Computed values

[PBE0] HgGa2SSe3 (space group P1): calculated energy band gap = 2.6 eV
[SCAN+rVV10] Co4 Mo3 Sn2 (space group P3̄m1, trigonal), shear strain of +3.38% between the [11̄00] and [0001] directions: D(E) averaged from about 0.2 eV below to about 0.2 eV above EF = 0.497 states/eV per atom, spin polarization P close to the Fermi level = 34.73 %, largest on-site spin moment = 1.619 μB
[AM05] B1 In1 N2 (space group R3m, rhombohedral): me* = 0.18 m₀
[HSE] Cs2ZnSi (space group Cmcm), -3% biaxial strain in the (001) plane: calculated lowest direct bandgap = 1.076 eV, reciprocal of the direction-averaged inverse hole effective mass = 0.578 m₀, strain energy Es = 5.804 meV atom⁻¹, ⟨σ∥⟩ (tension positive) = -0.852 GPa
[BEEF-vdW] Br1 Fe1 O1 (space group P2/c, monoclinic): V/N = 19 Å³/atom
[MN12-SX] α-AgAlO₂: calculated energy band gap = 3.0 eV [measured: optical gap 3.6 eV (powder, diffuse reflectance)]
[PET-OMat-S (machine-learned potential)] Ba1 Si4 Y1 (space group P6/mmm, hexagonal): ΔEf = -0.4 eV atom⁻¹
[DFT-LDA] Al1 Ca1 In1 Se4 (space group I4̄, tetragonal), under biaxial strain of +2% in the (100) plane, other dimensions fixed (remark: doubtful): reciprocal of the direction-averaged inverse hole effective mass = 1.319 m₀
[r²SCAN] Ba2AsTaO6 (space group Fm-3m): V/N = 14 Å³/atom
[DFT-LDA] Cl2 Cu5 P1 S4 (space group Amm2, orthorhombic) (remark: doubtful: it includes the strain energy of another functional's geometry): ΔEf = -0.4 eV atom⁻¹
[GGA-PBEsol] Cr3IrN (space group Pm-3m): largest on-site spin moment = 0.000 μB, Voigt-Reuss-Hill Poisson ratio ν_VRH = 0.261, longitudinal wave speed cL in a polycrystal = 7.150 km/s, polycrystalline transverse sound velocity = 4.069 km/s, θD from elastic constants = 610.7 K
[HSE] Co2 Fe9 Pd1 (space group P4/mmm, tetragonal): D(E) averaged from about 0.4 eV below to about 0.4 eV above EF = 0.312 states/eV per atom, spin polarization P close to the Fermi level = -33.09 %, largest on-site spin moment = 3.169 μB